r²SCAN predicts that CaAl2Te4 (P4/nbm) (+1% biaxial strain in the (001) plane, other dimensions held) has an avg. NN distance r_NN of 2.748 Å, a minimum distance from Al to its nearest neighbors of 2.623 Å and a d_max from Al to its first coordination shell of 2.654 Å.

r²SCAN predicts that orthorhombic VWCN (Amm2) (with the lattice vectors of NbWCN) (remark: doubtful) has a resistivity ρ at 300 K of 34.2 uOhm cm.

r2SCAN+D3(BJ) predicts that monoclinic InGaSe2I2 (Cm) (biaxially strained by -0.75% in the (010) plane) has a d_max from In to its first coordination shell of 2.688 Å and a strain component in the direction normal to (010) of 0.229 %.

PET-OMat-S (machine-learned potential) gives tetragonal Ti2NbBi (P4/mmm) a cell volume per atom of 19.2 A^3/atom.

PBEsol on HSE06 bands+SOC gives rhombohedral ZnO (R3m) (uniaxial strain ∥ [0001]: +4.5%) a mean mobility of electrons over crystal directions at 300 K of 370.5 cm²/Vs, a longitudinal electron mobility (parallel to stress, 300 K) of 408.2 cm²/Vs and an electron mobility μ_e at 300 K averaged over directions normal to the stress axis of 351.7 cm²/Vs. In experiments on unstrained ZnO (zincite, P63mc), the electron mobility is 200 cm²/(V s) (lattice mobility).

HSE06 gives tetragonal Hf2ZrRh (P4/mmm) a cell volume per atom of 19.9 A^3/atom.

HSE06 gives SiSn (Cm) (at 1.5 GPa) (remark: doubtful) a theoretical lowest direct band-gap energy E_dir of 0.523 eV.

PET-OMat-S (machine-learned potential) gives cubic TiMnCoGe (F-43m) a cell volume per atom of 12.3 A^3/atom.

SCAN+rVV10 gives orthorhombic HfRhPdCu (Pmmm) a cell volume per atom of 14.4 A^3/atom.

r²SCAN predicts that orthorhombic Nb11Cu (Immm) has a minimum optical phonon frequency ω_min at the Γ point (imaginary modes negative) of 101.5 1/cm.

PBEsol gives orthorhombic Ga3AlAs2N2 (Cmm2) an E_f of -0.25 eV/atom.

MS1 gives rhombohedral LiSnF3 (R3m) an E_f of -2.48 eV/atom.

HSE06+D3(BJ) predicts that 4Hb-TaS2 (biaxially strained by -2.25% in the (11-20) plane) (remark: without LO-TO splitting) has a highest phonon wavenumber at q = 0 (without LO–TO splitting) of 428 1/cm. Experimentally, unstrained TaS2 (2H, P63/mmc) has a highest zone-centre phonon of 400 cm⁻¹ (Raman spectroscopy).

r²SCAN gives rhombohedral Ti2V3Ni (R-3m) a cell volume per atom of 14.1 A^3/atom.

PET-OMat-S (machine-learned potential) gives tetragonal Co2HfSi2 (I4/mmm) (biaxially strained by -2% in the (110) plane) a strain energy per atom of 13.21 meV per atom and a mean in-plane stress (negative in compression) of -8.176 GPa.

LC-ωPBE predicts that cubic Ba2ZrPdO6 (Fm-3m) has a G_H of 112.6 GPa, a VRH Young's modulus of 281.0 GPa, an elastic tensor component C11 of 361.5 GPa, an elastic tensor component C12 of 98.08 GPa, an elastic tensor component C44 of 101.4 GPa and a Poisson's ratio (Voigt–Reuss–Hill average) of 0.248.

r2SCAN+rVV10 predicts that tetragonal Ag2Pd2SnSb (P4mm) has a cell volume per atom of 18.6 A^3/atom.

rev-vdW-DF2 gives trigonal HgGaCl (P3m1) a lattice constant a of 4.218 Å, a lattice parameter c of 5.515 Å, a ρ of 5.974 g/cm³ and an avg. NN distance r_NN of 2.872 Å.

PBEsol gives monoclinic In4AsPSb2 (Cm) a cell volume per atom of 30.5 A^3/atom.

r²SCAN gives tetragonal ScGa2AlN4 (P-42m) (biaxially strained by -0.8% in the (100) plane) a lattice parameter c of 4.489 Å, a ρ of 4.689 g/cm³, an avg. NN distance r_NN of 1.939 Å, a minimum distance from Al to its nearest neighbors of 1.902 Å, a d_max from Al to its first coordination shell of 1.902 Å and a strain component in the direction normal to (100) of 0.950 %.

HSE06 gives tetragonal NaLiGa2Te4 (I-4) a theoretical lowest direct band-gap energy E_dir of 2.441 eV.

r²SCAN gives orthorhombic WAu5 (Cmmm) a cell volume per atom of 17.2 A^3/atom.

HSE06 predicts that hexagonal NiTaP2 (P6_3/mmc) has a cell volume per atom of 13.8 A^3/atom.

HSE06 gives hexagonal Ti4AlC2As (P-6m2) an electronic density of states near the Fermi level (within about 0.2 eV) of 0.423 states/eV per atom.